Calculated properties

## Ag2GaAlO4 (silver gallium aluminum oxide) [P-3m1]
SevenNet-l3i5 (machine-learned potential) results
ΔEf: -1.59 eV atom⁻¹

## rhombohedral Sb2Te3, Cd_Sb, 1 in 14
rev-vdW-DF2 results
substitution energy: -0.18 eV

## α-quartz BeF2 [P3121]
DFT-PBE results
atomic volume: 12.0 Å3/atom
experiment: volume = 11.21 Å³/atom (100 K, diffraction)

## fluorite-type CoSi2 [Fm-3m], neutral Si_Co, 24-atom cell
DFT-r2SCAN results
density of states within about 0.4 eV of the Fermi energy: 0.234 states/eV per atom

## TaMoS4 (tantalum molybdenum sulfide) [P-6m2], vanadium incorporated on the Mo sublattice, 1 in 4
PBE+D3(BJ) results
a: 3.234 Å
length of lattice vector c: 11.93 Å
average bond length at the dopant site (6 nearest neighbors): 2.369 Å
ΔV_atom/V_atom: -0.229 %

## Mg10ZnCdO12 (magnesium zinc cadmium oxide) [P-1]
DFT-PBE results
mean bond length at the Cd site for 6-fold coordination: 2.271 Å

## W2Mo2SSe7 [Pm], neutral Va_Se (site 4 of 7), 24-atom cell
DFT (LDA) results
calculated largest gap near EF: 0.424 eV
calculated HOMO-LUMO gap: 0.424 eV

## alpha-GeS, isolated sheet, 1 layer
HSE06@PBE results
calculated direct gap Eg,dir: 2.481 eV
experiment: bulk GeS (Pnma): smallest direct gap = 1.7 eV (single crystal, 20 K, photoreflectance)

## intermetallic Au3CuIn2, (110)-oriented slab, about 8 Å thick, with Ga for the outermost In
DFT (LDA) results
workfunction: 5.00 eV

## CsKAgInCl6 [F-43m]
DFT (LDA) results
remark: doubtful: the cell and its end members may not have kept one structure
energy relative to the composition-weighted average of Cs2AgInCl6 and K2AgInCl6 in their Fm-3m forms: 0.842 meV/atom

## Ga4P3As [Amm2], neutral P_i, 32-atom cell, from the pure elements
MACE-MPA-0 (machine-learned potential) results
formation energy: 2.89 eV

## InGaAl2O6 (indium gallium aluminum oxide) [R3]
RPBE results
CBM effective mass: 0.31 m₀

## Sn2S3Se [P3m1], neutral S vacancy (site 1 of 3), 24-atom cell, from the pure elements
PBE+D3(BJ) results
formation energy: 1.82 eV

## MgZnO2 (magnesium zinc oxide) [P3m1], Al_Zn, 16.7% Al
DFT-r2SCAN results
a: 3.266 Å
length of lattice vector c: 5.123 Å
average bond length at the dopant site (4 nearest neighbors): 1.796 Å
ΔV_atom/V_atom: 0.072 %

## CaHF(1 1 0) [F-43m], 9.5 Å film
PET-MAD-S 1.6 (machine-learned potential) results
γ_surf: 0.69 J m-2

## Ti2Nb3N5 (titanium niobium nitride) [P-6m2], Hf_Ti, 25% Hf
PBE+SOC results
density of states within about 0.4 eV of the Fermi energy: 0.420 states/eV per atom